- Si2GeSn in P-4m2, substitutional Mg impurity at the Sn site (Mg_Sn), 25% Mg doping, +2% biaxial strain in the (001) plane: AM05 maximum spin magnetic moment on a single atom 0.001 Bohr magnetons
- Ca4AsSbO in I4mm, (100) facet, 11.4 Å thick film: PBEsol specific surface energy 0.91 J m⁻²
- Al2CS in P3m1, (11-20) surface, 3.5 Å film: LDA electron affinity (EA) 3.77 eV
- TlBiTe2 in R-3m: PBE (remark: doubtful: it includes the strain energy of another functional's geometry) enthalpy of formation -0.30 eV atom⁻¹
- Pd2CoCuIn8 in P422: PBEsol enthalpy of formation -0.21 eV atom⁻¹
- BaSiGe in I41md: PBEsol density of electronic states g(E) within roughly 0.4 eV on either side of the Fermi level 0.341 states/eV per atom, E_mix (ref. BaGe2 and BaSi2, both I41/amd) 13.64 meV atom⁻¹
- Al2CuAg2, (001)-oriented film, ~9 Å thick ({110} of the parent tetragonal lattice), outermost Ag replaced by Au: optB88-vdW workfunction 4.56 eV
- CrSb2 in Pnnm: SCAN (remark: not the ground state) density of electronic states g(E) within roughly 0.4 eV on either side of the Fermi level 0.272 states/eV per atom, spin polarisation near the Fermi level -10.42 %, maximum spin magnetic moment on a single atom 3.305 Bohr magnetons; vs expt.: ordered moment = 1.94 μB (marcasite, for Cr, neutron diffraction)
- WTe2, ultrathin sheet: r²SCAN electron affinity (EA) 3.75 eV
- TiAl2 in I41/amd, (001) surface, 12.1 Å film: r²SCAN calculated energy band gap 0.00 eV
- SiGe in Cm, neutral Si interstitial, 36-atom cell: PBEsol largest displacement of a host atom 0.189 angstrom
- Mo3TaS8 in P-6m2, substitutional Cl impurity at the S site (Cl_S) (site 3 of 4), substituted fraction x = 1/24: GFN1-xTB (tight binding) (remark: doubtful: it relaxed to a cell whose proportions differ from the given one's by over 8%) density of electronic states g(E) within roughly 0.4 eV on either side of the Fermi level 0.330 states/eV per atom
- Ru2LaSi2 in I4/mmm, (101) facet, 3.9 Å thick film: PBE workfunction 4.54 eV
- Ga2InP3 in P3m1, substitutional Sn impurity at the Ga site (Sn_Ga) (site 1 of 2), substituted fraction x = 1/8: vdW-DF-cx calculated largest eigenvalue gap in the neighborhood of the Fermi level 0.673 eV, calculated E_gap (HOMO-LUMO) 0.000 eV
- Hf3ZrO8 in Amm2, neutral Zr interstitial, 24-atom cell, from the pure elements: PBEsol (remark: doubtful: it includes the strain energy of another functional's geometry) formation enthalpy 2.85 eV
- Nb5TaN6 in P-6m2, substitutional Ti impurity at the Nb site (Ti_Nb) (site 2 of 3), 20% Ti-doped: PBEsol density of electronic states g(E) within roughly 0.4 eV on either side of the Fermi level 0.307 states/eV per atom
- SnIn2BiCu2Au3 in P3m1: PET-OMAD-S (machine-learned potential) highest Γ-point phonon frequency of the simulation cell 167.1 1/cm
- Ti3ZrSO7 in Cm: SevenNet-0+D3(BJ) (machine-learned potential) highest Γ-point phonon frequency of the simulation cell 807.7 1/cm
- Sn3SiGe4 in P-43m: PBEsol mass per unit volume 5.283 g/cc, mean NN distance 2.517 angstrom, lattice parameter a 5.963 angstrom, average distance from Si to its 4 nearest neighbors 2.449 angstrom, average distance from Sn to its 4 nearest neighbors 2.630 angstrom
- MnNiSeTe in P3m1: PET-OMat-S (machine-learned potential) (remark: without LO-TO splitting) maximum zone-center phonon frequency (no LO-TO splitting) 178 1/cm
- Nb2Zr in Fmmm, (010) facet, 4.9 Å thick film: PBEsol (remark: doubtful: it includes the strain energy of another functional's geometry) specific surface energy 1.94 J m⁻²
- AlInO3 in C2/m, neutral Al-on-In antisite defect (Al_In), 30-atom supercell: PBE calculated largest eigenvalue gap in the neighborhood of the Fermi level 2.530 eV, calculated E_gap (HOMO-LUMO) 2.530 eV
- CoPdO2 delafossite, (10-10) facet, 6.6 Å thick film: PBE mean NN distance 1.882 angstrom, slab thickness d between the centres of the outermost atoms 5.843 angstrom, smallest interatomic separation 1.775 angstrom
- Ta4HfC5 in C2/m, (100) facet, 18.3 Å thick film: PBE workfunction 4.45 eV
- ZnCuO2 in P3m1, (11-20) facet, 6.4 Å thick film: PBE+U (remark: doubtful: it includes the strain energy of another functional's geometry) specific surface energy 0.88 J m⁻²
- CoMnB2 in Pmn2_1, (100) facet, 9.1 Å thick film: PBE mean NN distance 1.940 angstrom, slab thickness d between the centres of the outermost atoms 7.641 angstrom, smallest interatomic separation 1.770 angstrom
- Zn2SiO4 phase II: PBEsol lattice parameter a 7.032 angstrom, cell parameter along the c axis 6.440 angstrom; vs expt.: a = 7.007, c = 6.464 Å (diffraction structure refinement)
- PbMgSSe in R3m, (11-20) surface, 6.0 Å film: PBE (remark: doubtful: it includes the strain energy of another functional's geometry) specific surface energy 0.54 J m⁻²
- Cr2VSe2Te4 in C2/m, ultrathin sheet, 1 layer thick: LDA (remark: doubtful: it includes the strain energy of another functional's geometry) enthalpy of formation -0.03 eV atom⁻¹
- SnMoS2Se2 in P3m1, neutral Se-on-Sn antisite (next to 6 Se), 36-atom cell: LDA density of electronic states g(E) within roughly 0.4 eV on either side of the Fermi level 0.207 states/eV per atom
- B1 NbC, substitutional Hf impurity at the Nb site (Hf_Nb), substituted fraction x = 1/16: PBEsol density of electronic states g(E) within roughly 0.4 eV on either side of the Fermi level 0.355 states/eV per atom
- LiSbO2 in P4mm: MACE-MPA-0 (machine-learned potential) (remark: doubtful: it includes the strain energy of another functional's geometry) enthalpy of formation -1.67 eV atom⁻¹